Within PBE, Nb1 S8 Ti1 W2 [#156] ((0001) biaxial strain, ε = +2%) is found to have a density of states within about 0.4 eV of the Fermi level of 0.307 states/eV per atom.
As1 In2 P1 [#115] was studied in GFN1-xTB (tight binding), where its volume equals 27.2 Å³/atom.
C1 Ge1 Pb2 [#156] was studied in LDA (remark: doubtful), where its density of states within about 0.2 eV of the Fermi level equals 0.335 states/eV per atom and its mean Fermi velocity equals 4.438 10⁵ m/s.
Within r2SCAN, Hf1 O6 Sr2 Ti1 [#83] is found to have a hole mass (harmonic mean over directions) of 1.244 m_e.
GaAlO3 [R-3] was studied in SevenNet-l3i5 (machine-learned potential), where its formation energy equals -2.41 eV/atom.
Within MS2, Ge3 S1 Se2 [#139] (remark: doubtful: it includes the strain energy of another functional's geometry) is found to have a formation energy of -0.18 eV/atom.
Cd1 Hg1 Se2 [#160] ((0001) biaxial strain, ε = -2%) was studied in PBEsol, where its energy relative to the unstrained cell equals 6.346 meV/atom and its mean in-plane stress, positive in tension equals -1.724 GPa.
Within PBE, LuScTa2O8 [Cm] (-2% uniaxial strain along [100]) (remark: doubtful) is found to have a hole mass (harmonic mean over directions) of 7.465 m_e.
Ge1 Hf2 O8 Zr1 [#21] was studied in HSE03, where its theoretical band gap equals 5.43 eV.
Within PBE, Mg1 O3 Zn2 [#164] (ε<sub>biax</sub> = +4.5% in the (0001) plane, all other strains zero) is found to have a theoretical band gap of 1.52 eV. As measured, Mg1 O3 Zn2 (alloy, P63mc) has a band gap of 3.99 eV (film, optical transmission).
Within PBEsol, gallium bismuthide [#123] is found to have a volume of 24.9 Å³/atom.
C2 Ge3 Si1 [#194] was studied in PBEsol, where its density of states within about 0.4 eV of the Fermi level equals 0.273 states/eV per atom.
Al3 In1 [#139] ((001) biaxial strain, ε = +1%) was studied in RPBE (remark: doubtful: the k-mesh, or the interpolation on it, may be too coarse), where its volume equals 19.8 Å³/atom.
Within PBEsol, Heusler YAu<sub>2</sub>In [#225] is found to have a formation energy of -0.74 eV/atom.
Ca3ZnO4 [Pm-3m] was studied in SCAN, where its mean electron effective mass equals 0.23 m_e.
SrAl2PbO6 [I-42m] was studied in MACE-MPA-0+D3(BJ) (machine-learned potential) (remark: without LO-TO splitting), where its highest zone-center phonon frequency equals 674 cm-1.
Cu1 Ga1 O8 W2 [#15] was studied in PBEsol, where its volume equals 10.7 Å³/atom.
A two-dimensional crystal of As1 Mn2 P1 S6 was studied in SCAN, where its net magnetic moment equals 0.80 μB/atom.
Mo1 O9 Re2 [#123] ((100) biaxial strain, ε = +1%) was studied in MACE-MPA-0 (machine-learned potential), where its volume equals 14.1 Å³/atom.
Within SevenNet-l3i5 (machine-learned potential), Fe1 Ni6 Pt1 [#123] (ε<sub>biax</sub> = +1% in the (110) plane, all other strains zero) is found to have an energy relative to the unstrained cell of 3.501 meV/atom and a mean in-plane stress, positive in tension of 4.786 GPa.
barium aluminum tantalate [#123] (lattice fixed to that of Sr<sub>2</sub>AlTaO<sub>6</sub>) was studied in r2SCAN (remark: doubtful), where its hole mass (harmonic mean over directions) equals 1.428 m_e.
Au1 In1 Mn2 [#123] was studied in PBEsol, where its density equals 10.77 g/cm³, its mean distance to the nearest neighbour equals 2.735 Å, its lattice constant a equals 3.349 Å and its mean distance from the In site to its 14 nearest neighbours equals 2.988 Å.
ilmenite cadmium metastannate [#148] was studied in PBEsol, where its mean electron effective mass equals 0.17 m_e.
Within LDA, Ge1 O4 Si1 [#5] ((001) biaxial strain, ε = +0.8%) is found to have a mean electron effective mass of 0.55 m_e.
Within rev-vdW-DF2, Br1 Cl5 Ru2 [#38] ((001) biaxial strain, ε = -3%) (remark: doubtful) is found to have an energy relative to the unstrained cell of 11.01 meV/atom.
Within PET-OMat-S (machine-learned potential), Nb1 Pt2 Si3 [#26] is found to have a bulk modulus of 164 GPa.
Within PBEsol, O6 Sr1 Ti1 Y2 [#155] is found to have a mean electron effective mass of 0.99 m_e.
Within optB86b-vdW, Mg1 Pb2 S2 Se1 [#44] is found to have a mean electron effective mass of 0.24 m_e.
Mo1 N2 Zr1 [#164] (8% unlike-species pairs, P-3m1 ordering) was studied in LDA, where its density of states within about 0.4 eV of the Fermi level equals 0.454 states/eV per atom.
Within LDA (VWN), K4PtNi [R-3m] is found to have a net magnetic moment of 0.01 μB/atom.
Within PBE, Cr3 Ge1 [#221] is found to have a density of states within about 0.2 eV of the Fermi level of 1.395 states/eV per atom and a mean Fermi velocity of 2.356 10⁵ m/s.
Within r2SCAN, O8 Si3 Sn1 [#10] (uniaxial strain ε = +0.75% along [001]) is found to have a volume of 8.8 Å³/atom.